Simulation summary

## K<sub>2</sub>ZrTaO<sub>6</sub> (potassium zirconium tantalum oxide) (Fm-3m), +2.25% biaxial strain in the (001) plane, other dimensions held
DFT-LDA results
average DOS within approximately ±0.2 eV of the Fermi level: 0.526 states/eV per atom
strain energy: 18.21 meV/atom
average in-plane normal stress (+ tensile, − compressive): 9.162 GPa

## Ga<sub>4</sub>AlN<sub>2</sub>As<sub>3</sub> (R3m), -1% biaxial strain in the (0001) plane
DFT (PBEsol) results
average DOS within approximately ±0.2 eV of the Fermi level: 0.084 states/eV per atom
strain energy: 2.354 meV/atom
average in-plane normal stress (+ tensile, − compressive): -1.898 GPa

## IrCo6Ti5 (Cmmm)
HSE06 hybrid DFT results
average DOS within approximately ±0.4 eV of the Fermi level: 0.434 states/eV per atom

## C<sub>20</sub>H<sub>14</sub>N<sub>2</sub>S<sub>6</sub> (P2<sub>1</sub>/c), at 1.5 GPa
DFT-LDA results
calculated band gap: 0.66 eV

## Zr2PtNiSi2 (R3m)
DFT (PBEsol) results
remark: without LO-TO splitting
highest phonon wavenumber at q = 0 (without LO–TO splitting): 313 cm^-1

## Zr-Pt compound ZrPt<sub>7</sub> (Fm-3m), +1.5% uniaxial strain along [111]
DFT (PBEsol) results
calculated band gap: 0.00 eV

## cubic LaFeO3 (Pm-3m)
DFT (PBEsol) results
remark: doubtful
average volume per atom: 11.0 Å^3/atom
expt.: LaFeO3 (Pnma): volume = 12.11 Å³/atom (diffraction)

## V-In compound V<sub>5</sub>In (Cmmm)
PET-MAD-S 1.6 (machine-learned potential) results
formation energy per atom: 0.02 eV atom⁻¹

## Au-In compound Au<sub>3</sub>In<sub>2</sub> (P-3m1), +1.6% biaxial strain in the (10-10) plane
r2SCAN+SOC results
calculated band gap: 0.00 eV

## AgCuSe<sub>6</sub> (silver copper selenide) (C2/m), +2% biaxial strain in the (100) plane
rev-vdW-DF2 results
average volume per atom: 24.7 Å^3/atom

## OsS<sub>2</sub>I<sub>12</sub> (C2/m)
rVV10 results
G<sub>Hill</sub>: 4.15 GPa
VRH-averaged elastic modulus E: 11.25 GPa
ν (Hill average): 0.354

## RbMgLiTe<sub>2</sub> (rubidium magnesium lithium telluride) (I-4m2)
PET-MAD-S 1.6 (machine-learned potential) results
bulk modulus: 19 GPa

## BaTlO<sub>3</sub> (barium thallium oxide) (Pm-3m)
MACE-MPA-0 (machine-learned potential) results
bulk modulus: 76 GPa

## CdO (cadmium oxide) (Fm-3m), -0.8% biaxial strain in the (001) plane
HSE06 hybrid DFT results
remark: doubtful
calculated minimum direct energy gap: 2.184 eV
expt.: unstrained CdO (Fm-3m): smallest direct gap = 2.3 eV (approximate)

## Ti4SeTe7 (P3m1)
DFT-LDA results
remark: doubtful: it includes the strain energy of another functional's geometry
formation energy per atom: -0.63 eV atom⁻¹

## Sc2CoGa2 (Amm2)
MACE-MPA-0 (machine-learned potential) results
lowest ω<sub>opt</sub>(Γ) (< 0 if imaginary): 83.64 cm^-1

## ordered Hf<sub>0.5</sub>Ti<sub>0.5</sub>S<sub>0.5</sub>Se<sub>1.5</sub> (Pm)
r2SCAN+rVV10 results
cell parameter a: 6.072 Å
lattice parameter b: 3.624 Å
c-axis lattice parameter: 6.270 Å
crystal density: 5.962 g/cm^3
mean nearest-neighbour (NN) spacing: 2.524 Å
conventional unit cell angle β: 90.07 degrees

## Fe-Ir-Zn compound Fe<sub>2</sub>IrZn (Cmmm), spins up-up-down
HSE06 hybrid DFT results
magnetic moment: 0.57 μB per atom

## ordered CdAl<sub>0.5</sub>In<sub>1.5</sub>Se<sub>4</sub> (R-3m)
r2SCAN+rVV10 results
average volume per atom: 25.4 Å^3/atom

## beta-CsPbBr<sub>3</sub>
WC results
calculated band gap: 1.65 eV

## ordered SrZr<sub>0.5</sub>Hf<sub>0.5</sub>O<sub>3</sub> (Fm-3m)
mTASK results
m<sub>e</sub>*: 0.52 m_0

## C16H4F10N4 (P-1)
r2SCAN+D3(BJ) results
cell parameter a: 4.844 Å
lattice parameter b: 7.044 Å
c-axis lattice parameter: 10.62 Å
crystal density: 2.043 g/cm^3
mean nearest-neighbour (NN) spacing: 1.281 Å
minimum first-shell coordination distance d<sub>min</sub> of H: 1.081 Å
expt.: a = 4.881, b = 7.116, c = 10.683 Å (single crystal, 100 K, single-crystal X-ray diffraction, on the paper's own axes)

## URh2Ga2 (Fmmm)
DFT (PBEsol) results
average volume per atom: 17.0 Å^3/atom

## In3GaAs2Sb2 (Pmm2), -1% uniaxial strain along [010]
r2SCAN meta-GGA results
d<sub>max</sub> from As to its first coordination shell: 2.665 Å
average strain perpendicular to the loading direction: 0.267 %